We ran r2SCAN on the (110) tetragonal Cu1 Hf4 Pd1 surface in P4/mmm (film thickness 11.2 Å) and found that its surface energy γ is 1.98 J/m².
When As_Sb in cubic Pd3 Sb4 U3 in I-43d (site fraction 1/16) is calculated with mTASK (remark: doubtful: the moment doesn't fit the electron count, so bands are partly filled on this k-mesh), the M_tot per cell is 24.5 μB and the highest spin magnetic moment among all atomic sites is 2.243 μB.
We ran HSE06 on tetragonal Pb1 Sn3 in I-42d and found that its enthalpy of formation is 0.12 eV per atom.
We ran PBEsol on the (11-20) trigonal Ni1 Sb2 Sn1 surface in P3m1 (film thickness 4.1 Å) and found that its calculated band-gap energy is 0.00 eV.
When the (11-20) hexagonal F1 Se1 Y1 surface in P6_3/mmc (film thickness 7.9 Å) is calculated with rev-vdW-DF2, the CBM depth below vacuum is 3.67 eV.
When the (100) surface of CaPdMnGe2 in I-4m2 (8.3 Å film) is calculated with PBEsol, the surface energy γ is 1.32 J/m².
When La substituting for Sr in SrPdSb in I41md (1 in 10) is calculated with vdW-DF-cx (remark: doubtful: it includes the strain energy of another functional's geometry), the energy of substitution is -0.43 eV.
We ran r2SCAN on the (100) orthorhombic Mo3 Si3 Ti2 surface in Ibam (film thickness 9.6 Å) and found that its average nearest-neighbor distance is 2.507 Å, its slab thickness between the outermost nuclei is 8.879 Å and its min. internuclear distance is 2.467 Å.
We ran HISS on a (110) surface slab of Sb1 Th1 (~11 Å thick, outermost Th replaced by La) and found that its calculated band-gap energy is 0.00 eV.
When Ti3Ru2Pt in P4/mmm is calculated with PBEsol (remark: without LO-TO splitting), the top zone-centre optical mode is 295 1/cm.
When V_Sb (q = 0) (site 1 of 2) in triclinic Bi1 Ga1 Sb2 Te6 in P1 (relative to the pure elements, supercell of 30 atoms) is calculated with rVV10, the ΔE_f is 1.25 eV.
When hexagonal Ag3 In3 Zn1 in P6_3/mmc is calculated with PBEsol (remark: doubtful: the cell is unstable against strain in DFT), the single-crystal elastic constant C11 is 38.93 GPa, the single-crystal elastic constant C12 is 91.07 GPa, the single-crystal elastic constant C13 is 69.51 GPa, the single-crystal elastic constant C33 is 98.08 GPa and the single-crystal elastic constant C44 is 12.82 GPa.
When Te substituting for Cu in orthorhombic CuGeO3 in Pmma (1 in 8) is calculated with HSE06+D3(BJ) (remark: not the ground state; doubtful), the calculated largest gap near E_F is 2.000 eV. In experiments on undoped CuGeO3 (Pmma), the optical gap is 3.5 eV (roughly, at an unstated temperature, from the absorption edge).
When an isolated sheet of monoclinic Hf4 Pt1 S10 in C2/m (2 layers thick) is calculated with rVV10, the electron band mass is 0.75 m0.
When the (10-10) surface of Co3Zn in R-3m (6.5 Å film) is calculated with r2SCAN, the near-Fermi-level density of states (DOS, window half-width ≈ 0.2 eV) is 0.639 states/eV per atom, the spin polarisation near the Fermi level is -55.80 % and the highest spin magnetic moment among all atomic sites is 2.090 μB.
We ran AM05 on the (100) tetragonal Fe1 Si1 Y1 surface in P4/nmm (film thickness 10.0 Å) and found that its magnetic moment is 0.24 Bohr magnetons per atom.
We ran optB86b-vdW on a neutral S vacancy (site 1 of 3) in Mg2Pb3S3Se2 in Cm (30-atom cell, from the pure elements) (remark: doubtful: it includes the strain energy of another functional's geometry) and found that its ΔE_f is 2.97 eV.
When a neutral P-on-Sb antisite in GaAl2P2Sb in Cm (54-atom cell, from the pure elements) is calculated with PET-MAD-S 1.6 (machine-learned potential), the ΔE_f is -0.82 eV.
When Mn substituting for Cu (site 2 of 2) in Cu3Ga3SiSe8 in P-4 (1 in 6) is calculated with r2SCAN+rVV10 (remark: doubtful: the moment doesn't fit the electron count, so bands are partly filled on this k-mesh), the calculated largest gap near E_F is 1.102 eV and the calculated electronic gap between occupied and empty levels is 0.000 eV.
When the (010) monoclinic Ge4 Hf2 Ti3 surface in P2_1/c (film thickness 13.7 Å) is calculated with HSE06, the work function φ is 3.38 eV.
We ran r2SCAN on K_Sr in alpha-SrTa2O6 (site fraction 1/4) and found that its length of lattice vector a is 11.03 Å, its cell length b is 7.697 Å, its c lattice constant is 5.684 Å, its average distance from the impurity site to the 8 nearest atoms is 2.729 Å and its relative change in volume per atom is 1.645 %.
We ran PET-OMAD-S (machine-learned potential) on V_Bi (q = 0) in orthorhombic As1 Bi1 Sr1 in Cmcm (relative to the pure elements, supercell of 30 atoms) and found that its ΔE_f is 0.67 eV.
When Sr2MgIn7 in P-4m2 is calculated with r2SCAN, the near-Fermi-level density of states (DOS, window half-width ≈ 0.4 eV) is 0.266 states/eV per atom.
We ran HISS on orthorhombic Hf1 N4 Ti7 in Imm2 and found that its calculated band-gap energy is 0.00 eV.